## B₂NP in P3m1
PBE results
remark: without LO-TO splitting
top zone-centre optical mode: 954 cm^-1

## Sr₂TiSnO₆ in Fm3̄m, +3% strain along the [110] axis, no transverse cell relaxation
PBE results
calculated band gap E_g: 2.95 eV

## Se₅S in P1, +2% [001] uniaxial strain
rev-vdW-DF2 results
electron effective mass m*: 0.15 m0

## Ni₄In in P6̄m2
PET-OMat-S (machine-learned potential) results
polycrystalline shear modulus in the Voigt-Reuss-Hill approximation: 37.42 GPa
E_Hill: 103.3 GPa
elastic constant C11: 165.3 GPa
elastic constant C12: 122.3 GPa
elastic constant C13: 125.1 GPa
elastic constant C33: 249.9 GPa

## ordered HfS₁.₅Se₀.₅ in P3m1, in the Mo₂S₃Se lattice
PBE+D3(BJ) results
mean NN distance: 2.492 Å
average nearest-neighbor distance at the 6-coordinate Hf site: 2.512 Å

## ordered Ge₁.₅Sn₁.₅N₄ in Pm
PET-OMat-S (machine-learned potential) results
volume per atom: 14.9 Å^3/atom

## Ta₂O₅ in Cmmm
PW91 results
volume per atom: 14.0 Å^3/atom
experimental value: Ta2O5 (Pmmm): volume = 12.73 Å³/atom (diffraction)

## ordered In₀.₇₅Al₀.₂₅N in Pm, +3% biaxial strain in (001), no Poisson relaxation
r²SCAN results
hole effective mass m_h* harmonically averaged over directions: 0.225 m0
E(ε) − E(0): 25.56 meV atom⁻¹
average in-plane normal stress (+ tensile, − compressive): 9.342 GPa

## SnSSe in P2₁/m, +1.6% biaxial strain in (100), no Poisson relaxation
PBE+D3(BJ) results
E(ε) − E(0): 5.076 meV atom⁻¹
average in-plane normal stress (+ tensile, − compressive): 2.082 GPa

## Ti4CrFe2Pt in R3m
r²SCAN results
remark: doubtful
density of states within about 0.2 eV of the Fermi energy: 0.207 states/eV per atom

## fluorite MgF₂
r2SCAN+D3(BJ) results
hole effective mass m_h* harmonically averaged over directions: 1.911 m0

## PbVCO in P3m1
rev-vdW-DF2 results
volume per atom: 15.8 Å^3/atom

## ordered Ba₀.₅Sr₀.₅TiO₃ in Amm2, +0.5% biaxial strain parallel to (010)
PBEsol results
maximum first-shell bond length around titanium: 2.089 Å
(010) out-of-plane strain: -0.236 %

## TiCrO₂ in P3̄m1
PBEsol results
magnetization M: 0.99 Bohr magnetons per atom

## NaLiAsPN4 in I-4, +1.5% uniaxial strain along [001]
PBEsol results
electron effective mass m*: 0.52 m0

## Ga6PAs2Sb3 in Pm
PET-MAD-S 1.6 (machine-learned potential) results
θ_D^el: 296.3 K

## NiO in Fm-3m
PBEsol results
remark: not the ground state
bulk modulus B_0: 178 GPa
experimental value: bulk modulus = 192 GPa (low-pressure distorted rock salt, powder, 295 K, synchrotron XRD in diamond anvil cell)

## Sr₃NbTi₂O₉ in P4/mmm, -3% biaxial strain parallel to (001)
MACE-MPA-0 (machine-learned potential) results
E(ε) − E(0): 29.06 meV atom⁻¹
average in-plane normal stress (+ tensile, − compressive): -12.99 GPa

## ZnSiBi2 in R3m
SCAN results
calculated band gap E_g: 0.00 eV

## NbWCo₆ in P6̄m2
PBEsol results
density of states within about 0.2 eV of the Fermi energy: 0.948 states/eV per atom

## ZrTiN2 in R-3m, -1% biaxial strain in the (0001) plane
LDA results
lattice parameter a: 3.057 Å
unit-cell parameter c: 15.21 Å
ρ_calc: 6.763 g/cm^3
mean NN distance: 2.146 Å
shortest Ti–neighbor distance in the first coordination shell: 2.118 Å
maximum first-shell bond length around titanium: 2.118 Å

## Bi₂O₂Se in I4/mmm, under 1.5 GPa
HSE06@PBE results
calculated band gap E_g: 1.15 eV

## CoNi₃Si₈ in R3̄m
LDA results
volume per atom: 12.5 Å^3/atom

## hcp Zn
PBE+D3(BJ) results
density of states within about 0.2 eV of the Fermi energy: 0.181 states/eV per atom
Fermi velocity averaged over the Fermi surface: 14.65 10⁵ m/s